barium zincate in P3121, No. 152; GGA-PBE; length of lattice vector a 5.970 angstrom; length of lattice vector c 6.826 angstrom; calculated density 5.550 g/cm^3; average distance from each atom to its closest neighbor 2.135 angstrom; mean Ba–neighbor distance (4 nearest neighbors) 2.708 angstrom; vs measured: a = 5.886, c = 6.734 Å (diffraction)
B2SbP in P-4m2, No. 115; TASK; calculated energy gap 0.66 eV
NbTiO4 in Cmmm, No. 65; LDA; volume 10.7 Å^3/atom
wurtzite gallium arsenide in P63mc, No. 186, (10-10) surface, 6.9 Å film; LDA; calculated minimum vertical band gap 1.096 eV; vs measured: bulk GaAs (sphalerite, F-43m): band gap = 1.43 eV (at Γ)
Ga2AlAsN2 in Pm; PW91 (remark: doubtful: the cells may differ in a second way, such as a distortion that only some of them made, so their differences needn't come from the stated change); D(E) averaged from about 0.4 eV below to about 0.4 eV above EF 0.100 states/eV per atom
karrooite (MgTi2O5) in Cmcm, (001) surface, 14.8 Å film; rigid-ion Morse (force field); surface energy 1.41 J/m^2
hafnium disulfide in P63/mmc, No. 194, 2D slab, 1 layer; PBE+D3(BJ); cleavage energy 0.38 J/m^2
Sc4InYN6 in Cmmm, No. 65; LDA; E_f -1.84 eV per atom
AlInN2 in I-42d, No. 122, neutral point defect O(i), 32-atom cell; PBEsol+D3(BJ); calculated maximum gap around the Fermi energy 1.213 eV; calculated HOMO-LUMO gap 1.213 eV; vs measured: Al0.5In0.5N (alloy, wurtzite, P63mc): optical gap = 2.56 eV (film, sputtered on sapphire, degenerate n-type 10^20-10^21 cm-3, Burstein-Moss shifted)
niobium phosphide in I41md, No. 109, (100) surface, 10.0 Å film; GGA-PBE; average distance from each atom to its closest neighbor 2.480 angstrom; film thickness measured between the outermost atomic centers 8.458 angstrom; smallest interatomic separation 2.400 angstrom
α-lead fluoride in Pnma, No. 62, (010) surface, 3.9 Å film; PBE0@PBE; calculated energy gap 6.65 eV; vs measured: bulk PbF2 (Fm-3m): band gap = 5.84 eV (298 K, reflectance)
Ni2Co in P-3m1, No. 164; vdW-DF; net magnetization 0.98 Bohr magnetons per atom
bismuth triiodide, 2D slab; WC; ionization potential 6.63 eV
GeAsSe in Pnna, No. 52, 2D slab, 3 layers; PBEsol+D3(BJ); ionization potential 5.55 eV
SrHg in Pm-3m, (110) surface, 5.7 Å film; GGA-PBEsol; D(E) averaged from about 0.2 eV below to about 0.2 eV above EF 0.756 states/eV per atom
Ni4Pt3Fe2Mn3 in Pm, No. 6; r²SCAN (remark: not the ground state); net magnetization 1.70 Bohr magnetons per atom